First-principles data

With PBE, we obtain for ordered Ga$_{0.5}$Al$_{0.5}$P$_{0.5}$Sb$_{0.5}$ (#25) (remark: doubtful: the gap is so narrow that the bands may be inverted) an electron effective mass of 0.15 mₑ. With PBE, we obtain for Ga6AlN7 (C2/m) (remark: doubtful) an electron effective mass of 0.24 mₑ. Calculations on MnCo$_4$Ni$_3$ (#115) (-2% uniaxial strain along [001]) with PBE yield a calculated band-gap energy of 0.00 eV. Calculations on Ba$_3$SrNb$_2$O$_9$ (#194) (at 4 GPa) with PBE yield a calculated min. direct gap of 3.408 eV. Calculations on ordered Ba$_{0.5}$Sr$_{0.5}$HfO$_3$ (#123) with vdW-DF-cx yield a cell volume per atom of 14.2 Å^3/atom. Calculations on SnHgSeTe (#6) with rVV10 yield a density of states within about 0.2 eV of the Fermi energy of 0.434 states/eV per atom. Calculations on SrZrSi$_2$ (#38) with PBEsol yield a compression modulus of 61 GPa. With vdW-DF-cx, we obtain for Pt6InBi (P4/mmm) a density of states within about 0.2 eV of the Fermi energy of 0.448 states/eV per atom. With LDA, we obtain for WVS₃Se (#156) (keeping the WMoS₃Se lattice) a density of states within about 0.4 eV of the Fermi energy of 0.344 states/eV per atom, a near-E$_F$ spin polarization of -9.96 % and a maximum atom-resolved spin moment of 0.601 μ_B. With PBEsol, we obtain for ordered Sc$_{0.5}$In$_{0.5}$N (#166) a formation energy per atom of -1.14 eV/atom. Calculations on ordered In$_{0.25}$Ga$_{0.5}$Al$_{0.25}$As (#8) with SevenNet-0 (machine-learned potential) yield a formation energy per atom of -0.35 eV/atom. Calculations on ordered Hf$_{0.5}$Zr$_{0.5}$STe$_{0.5}$Se$_{0.5}$ (#6) (-2.4% biaxial strain in the (001) plane) with HSE06 yield a calculated band-gap energy of 0.00 eV. Calculations on Ta3MoS5Se3 (Cm) with PBE+D3(BJ) yield a cell volume per atom of 19.4 Å^3/atom. Calculations on YCd (#221) with PBEsol yield a cell volume per atom of 25.1 Å^3/atom. Experimentally, it has a volume of 25.72 Å³/atom (diffraction). With PBE+U, we obtain for NaBaCrO3 (Cmce) an a of 5.840 Å, a b-axis lattice constant of 11.28 Å and a lattice parameter c of 13.09 Å. With SevenNet-l3i5 (machine-learned potential), we obtain for SrHfP$_2$ (#166) (at 0.5 GPa) (remark: without LO-TO splitting) a highest Γ-point phonon frequency of 305 1/cm. With PET-OMat-S (machine-learned potential), we obtain for ordered CsPbBr$_{2.5}$I$_{0.5}$ (#65) (+1.6% biaxial strain in the (010) plane) a cell volume per atom of 46.1 Å^3/atom. With PBE, we obtain for CoPt$_3$GeSi$_3$ (#6) an a of 5.504 Å, a b-axis lattice constant of 3.566 Å, a lattice parameter c of 6.009 Å, a mass per unit volume of 11.28 g/cc, a mean distance to the closest neighbouring atom of 2.403 Å and a lattice parameter β (conventional cell) of 90.71 °. Calculations on TaWS$_2$Se$_2$ (#156) (+1% biaxial strain in the (0001) plane, other dimensions held) with r2SCAN+D3(BJ) yield a mean distance to the closest neighbouring atom of 2.497 Å, a shortest Se–neighbor distance in the first coordination shell of 2.547 Å and a longest Se bond length in the first coordination shell of 2.584 Å. Calculations on ordered Hg$_{0.8}$Cd$_{0.2}$Se$_{0.2}$Te$_{0.8}$ (#82) with Stillinger-Weber (force field) yield a G$_{VRH}$ of 16.15 GPa, a Hill-averaged Young's modulus of 43.18 GPa, an elastic stiffness c11 of 62.93 GPa, an elastic stiffness c12 of 33.20 GPa, an elastic stiffness c13 of 35.95 GPa and an elastic stiffness c33 of 60.20 GPa. With r2SCAN, we obtain for W2GeSi3 (P2/m) an a of 4.562 Å, a b-axis lattice constant of 4.585 Å, a lattice parameter c of 7.938 Å, a mass per unit volume of 10.49 g/cc, a mean distance to the closest neighbouring atom of 2.587 Å and a lattice parameter β (conventional cell) of 90.32 °. Calculations on NbTiO$_4$ (#31) with r2SCAN yield a mass per unit volume of 5.092 g/cc, a mean distance to the closest neighbouring atom of 1.970 Å, an a of 2.962 Å, a b-axis lattice constant of 9.497 Å, a lattice parameter c of 4.748 Å and a mean bond length between the Ti site and its 6 nearest neighbours of 1.977 Å. Calculations on MnAu (#166) with PBE (remark: not the ground state; doubtful) yield a density of states within about 0.2 eV of the Fermi energy of 0.310 states/eV per atom and a near-E$_F$ spin polarization of 0.26 %. Calculations on CuSr$_2$CBr (#123) with PBEsol yield a calculated band-gap energy of 0.00 eV.